Calculated properties

When monoclinic RbKTl2BrCl3 (Pm) is calculated with DFT (PBEsol), the energy of formation is -1.5 eV per atom.
When rhombohedral PbP2Te4 (R-3m) is calculated with DFT-LDA, the calculated smallest direct gap is 0.215 eV.
When trigonal silver lithium lanthanum phosphide (AgLi2LaP2) (P-3m1) is calculated with DFT (PBEsol), the calculated band gap is 0.2 eV.
We ran r2SCAN+SOC on CsNa2SbSe4 (I-42m) and found that its hole mass (harmonic mean over directions) is 1.683 m_e.
When rhombohedral Ga4Al3PAs6 (R3m) (uniaxially strained by -3% along [0001]) is calculated with hybrid DFT (HSE06) (remark: without LO-TO splitting), the top optical phonon is 421 cm⁻¹.
We ran DFT (PBEsol) on rhombohedral intermetallic TaNbCo3Ni (R3m) and found that its lowest optical phonon at the zone centre (negative if imaginary) is -78.05 cm⁻¹.
We ran DFT-LDA on TaPdNi2Ge2 (P4mm) (remark: doubtful: it includes the strain energy of another functional's geometry) and found that its energy of formation is -0.4 eV per atom.
We ran HSE06+D3(BJ) on trigonal Sn3S3Se2Te (P3m1) (remark: doubtful: it includes the strain energy of another functional's geometry) and found that its energy of formation is -0.1 eV per atom.
We ran DFT-LDA on orthorhombic CSi7 (Amm2) and found that its density of states within about 0.2 eV of the Fermi level is 0.106 states/eV per atom.
When orthorhombic CuC2N3 (copper(I) dicyanamide) (Cmcm) is calculated with rev-vdW-DF2, the mean electron mass is 0.38 electron masses.
We ran DFT (PBEsol) on beta-Ga2O3 (C2/m) (-2.4% biaxial strain in the (100) plane) and found that its volume is 10 Å³ per atom. As measured, unstrained Ga2O3 (C2/m) has a volume of 10.44 Å³/atom (273 K, diffraction).
When AlVO4 (F-43m) is calculated with GW (G0W0 from PBE), the calculated band gap is 6.5 eV.
We ran AM05 on rocksalt zirconium monocarbide and found that its volume is 13 Å³ per atom. As measured, ZrC (Fm-3m) has a volume of 12.98 Å³/atom (298 K, diffraction).
We ran DFT (r2SCAN) on RuCu2Al (F-43m) and found that its volume is 13 Å³ per atom.
When orthorhombic Cd2Zn2STe3 (Amm2) is calculated with DFT (PBEsol) (remark: doubtful: the gap is so narrow that the bands may be inverted), the mean electron mass is 0.07 electron masses.
When Cs3RbHFBr2 (Pm) is calculated with DFT (r2SCAN), the volume is 37 Å³ per atom.